Co<sub>2</sub>NbTi (Pmm2, No. 25)
functional: PBE
volume per atom: 13.7 Å3/atom

PbTiCSn (Pmm2), at 3 GPa
functional: LDA
volume per atom: 20.4 Å3/atom

orthorhombic-I HfO<sub>2</sub> (Pbca, No. 61)
functional: PBEsol
volume per atom: 11.3 Å3/atom
measured: volume = 11.04 Å³/atom (diffraction)

KCsNO<sub>8</sub>I (I-4m2, No. 119)
functional: LDA
volume per atom: 17.0 Å3/atom

ZnIn5 (R32), +1% biaxial strain in the (0001) plane
functional: MACE-MPA-0 (machine-learned potential)
volume per atom: 25.6 Å3/atom

HfSiO<sub>4</sub> (F-43m, No. 216)
functional: PET-OMat-S (machine-learned potential)
volume per atom: 23.3 Å3/atom
measured: HfSiO4 (I41/amd): volume = 10.73 Å³/atom (diffraction)

Sn<sub>2</sub>CSi<sub>5</sub> (Cmm2, No. 35), -3% strain applied along the [100] axis
functional: WC
volume per atom: 20.3 Å3/atom

SnHfSe<sub>4</sub> (Cmmm, No. 65)
functional: MACE-MPA-0 (machine-learned potential)
volume per atom: 27.1 Å3/atom

Bi4P (I4/mmm)
functional: MACE-MPA-0 (machine-learned potential)
volume per atom: 28.6 Å3/atom

ordered Sn<sub>0.5</sub>Ge<sub>0.5</sub>O<sub>2</sub> (Pnc2, No. 30), -1.5% (001) biaxial strain
functional: rigid-ion Morse (force field)
volume per atom: 10.5 Å3/atom

WN (P6<sub>3</sub>mc, No. 186)
functional: PET-OMat-S (machine-learned potential)
volume per atom: 10.2 Å3/atom
measured: WN (P-6m2): volume = 10.23 Å³/atom (diffraction)

Fe<sub>4</sub>Se<sub>3</sub>F<sub>5</sub> (Cmcm, No. 63)
functional: PBEsol
remark: not the ground state
volume per atom: 15.7 Å3/atom

ZrHf<sub>2</sub>O<sub>6</sub> (I4/mmm, No. 139), under 4 GPa pressure
functional: r2SCAN
volume per atom: 10.6 Å3/atom

ordered In<sub>0.4</sub>Ga<sub>0.6</sub>Sb (I-4m2, No. 119), +0.8% (001) biaxial strain
functional: vdW-DF-cx
volume per atom: 32.2 Å3/atom

W2TeO9 (Cmmm), at 2.5 GPa
functional: PBE
volume per atom: 15.0 Å3/atom

W3MoS8 (P-6m2), +2.4% uniaxial strain along [0001]
functional: PET-OMAD-S+D3(BJ) (machine-learned potential)
volume per atom: 16.8 Å3/atom

AuCuSnIn (P3m1)
functional: PET-MAD-S 1.6 (machine-learned potential)
volume per atom: 20.5 Å3/atom

rock-salt NaCl (Fm-3m), +3% uniaxial strain along [111]
functional: PBE+D3
volume per atom: 23.0 Å3/atom
measured: unstrained NaCl (Fm-3m): volume = 22.43 Å³/atom (diffraction)

Pb<sub>2</sub>KPCl<sub>2</sub> (P-6m2, No. 187), under 4 GPa pressure
functional: PBEsol
volume per atom: 25.6 Å3/atom

Co<sub>2</sub>Ru (C2/m, No. 12)
functional: MACE-MPA-0 (machine-learned potential)
volume per atom: 12.1 Å3/atom

Al<sub>2</sub>CuCo (P4/mmm, No. 123)
functional: SevenNet-l3i5 (machine-learned potential)
remark: doubtful: it relaxed to a cell whose proportions differ from the given one's by over 8%
volume per atom: 12.8 Å3/atom

MgLi (P-6m2, No. 187), +0.75% (10-10) biaxial strain
functional: MEAM (force field)
volume per atom: 21.2 Å3/atom

Ge<sub>5</sub>Si<sub>7</sub> (P3m1, No. 156), +2% strain applied along the [1-100] axis
functional: GFN1-xTB (tight binding)
volume per atom: 23.1 Å3/atom

Cu<sub>2</sub>YLaSb<sub>4</sub> (P4mm, No. 99), -2.4% strain applied along the [100] axis
functional: LDA
volume per atom: 22.5 Å3/atom

ordered InSb<sub>0.25</sub>As<sub>0.75</sub> (P-43m, No. 215)
functional: PW91
volume per atom: 31.0 Å3/atom

Al<sub>2</sub>RuBiO<sub>6</sub> (R3, No. 146), under 5 GPa pressure
functional: CHGNet 0.3.0 (machine-learned potential)
volume per atom: 10.4 Å3/atom

NiPdFe<sub>2</sub> (P3m1, No. 156)
functional: EAM (force field)
volume per atom: 12.5 Å3/atom

wurtzite BAs (P6<sub>3</sub>mc, No. 186)
functional: r2SCAN
volume per atom: 13.7 Å3/atom
measured: BAs (F-43m): volume = 13.63 Å³/atom (diffraction)

CoMnTe<sub>2</sub> (P-3m1, No. 164)
functional: PBEsol
remark: doubtful: it relaxed to a cell whose proportions differ from the given one's by over 8%
volume per atom: 18.4 Å3/atom

ordered NiGe<sub>0.25</sub>Si<sub>0.75</sub> (Pm, No. 6)
functional: PBEsol
volume per atom: 12.2 Å3/atom

ordered InSe<sub>0.5</sub>S<sub>0.5</sub> (P-6m2, No. 187), -0.75% (0001) biaxial strain
functional: PBE+D3(BJ)
volume per atom: 27.6 Å3/atom

ZrGe<sub>3</sub>Si<sub>2</sub>N<sub>8</sub> (Pm, No. 6)
functional: PBE
volume per atom: 12.7 Å3/atom